According to PBEsol, MnFe2Co (Pmmm) has a net magnetic moment of 2.01 μB/atom.
According to PBEsol, FeMn<sub>2</sub>CSn (P4/mmm) has a net magnetic moment of 0.58 μB/atom.
According to PET-OMAD-S (machine-learned potential), Sr4ScNbO8 (C2/m) (-0.5% uniaxial strain along [010]) has a volume of 14.4 Å³/atom.
According to PET-OMat-S (machine-learned potential), HfZrMo4N6 (R3) has a formation energy of -0.79 eV/atom.
According to RPBE, L10 NiFe (P4/mmm) (biaxial ε<sub>∥</sub> = +1%, (001) plane) has a net magnetic moment of 1.65 μB/atom. Experimentally, unstrained Fe0.5Ni0.5 (alloy, Fm-3m) has a saturation moment per atom of 1.56 μB (single crystal, 300 K, disordered, volume magnetization).
At the PET-OMAD-S (machine-learned potential) level, Ti<sub>3</sub>NbC<sub>4</sub> (Pmmm) (biaxial ε<sub>∥</sub> = +2.4%, (001) plane) shows an energy relative to the unstrained cell of 17.48 meV/atom and a mean in-plane stress, positive in tension of 11.21 GPa.
At the MACE-MPA-0 (machine-learned potential) level, CdLi (Pm-3m) (remark: without LO-TO splitting) shows a highest zone-center phonon frequency of 286 cm-1.
At the PBE level, AuCu3-type In<sub>3</sub>Y shows a Poisson's ratio (Hill average) of 0.297, a longitudinal speed of sound in a polycrystal of 3.509 km/s, a transverse speed of sound in a polycrystal of 1.885 km/s and an elastic Debye temperature of 213.8 K.
At the PBE level, Lu3Pt2CoBi3 (Imm2) shows a calculated band gap of 0.00 eV.
According to PBEsol, Sn<sub>2</sub>HfSiO<sub>8</sub> (Cmm2) has a calculated smallest direct gap of 1.980 eV.
According to PBEsol, a sheet of Mo3WS8 (+3.2% biaxial strain in its plane) has an ionization energy of 5.58 eV.
At the PBE level, fluorite-type CoSi<sub>2</sub> (Fm-3m) (remark: without LO-TO splitting) shows a highest zone-center phonon frequency of 332 cm-1.
At the LDA level, cubic antiperovskite Li<sub>3</sub>OCl (remark: without LO-TO splitting) shows a highest zone-center phonon frequency of 603 cm-1.
At the PET-OMat-S (machine-learned potential) level, HfMn3Fe3Ge6 (P2) (-2% uniaxial strain along [100]) shows an energy relative to the unstrained cell of 4.035 meV/atom and a uniaxial stress, positive in tension of -4.633 GPa.
At the r2SCAN level, 33R-SiC (R3m) (+3% uniaxial strain along [11-20]) shows a volume of 10.5 Å³/atom. When unstrained SiC (P3m1) is measured, the volume is 10.34 Å³/atom (diffraction).
According to PET-OMAD-S (machine-learned potential), CoCuSi4 (R-3m) (at 2 GPa) has a volume of 13.2 Å³/atom.
At the HSE06@PBE level, GeHf<sub>2</sub>N<sub>4</sub> (Pm) shows a calculated smallest direct gap of 2.593 eV.
At the PBE0@PBE level, BiHfSrKO<sub>6</sub> (F-43m) (biaxial ε<sub>∥</sub> = +1.5%, (111) plane) shows a calculated band gap of 3.39 eV.
According to PBEsol, FeCo (Amm2) (biaxial ε<sub>∥</sub> = +1.2%, (100) plane) (remark: doubtful) has an energy relative to the unstrained cell of 3.800 meV/atom.
According to PBE, Hg<sub>4</sub>PbS<sub>5</sub> (Imm2) (biaxial ε<sub>∥</sub> = -2%, (100) plane) has a mean electron effective mass of 0.53 m_e.
According to MACE-MPA-0 (machine-learned potential), ZrSiO<sub>4</sub> (I-4m2) has a volume of 11.8 Å³/atom. In the lab, ZrSiO4 (I41/amd) shows a volume of 10.97 Å³/atom (diffraction).
According to PBE, Ti<sub>4</sub>C<sub>3</sub>N (R-3m) has a lattice constant a of 3.051 Å, a lattice constant c of 29.87 Å, a density of 4.995 g/cm³ and a mean distance to the nearest neighbour of 2.140 Å.
According to PET-OMat-S (machine-learned potential), CuPtZr<sub>2</sub> (P4/mmm) has a shear modulus (Hill average) of 26.55 GPa, a Young's modulus (Hill average) of 74.82 GPa, an elastic constant C11 of 160.9 GPa, an elastic constant C12 of 128.5 GPa, an elastic constant C13 of 125.0 GPa and an elastic constant C33 of 156.2 GPa.
According to PBE, NbWSi4 (P21/m) (+1.2% biaxial strain in the (001) plane) has a calculated band gap of 0.00 eV.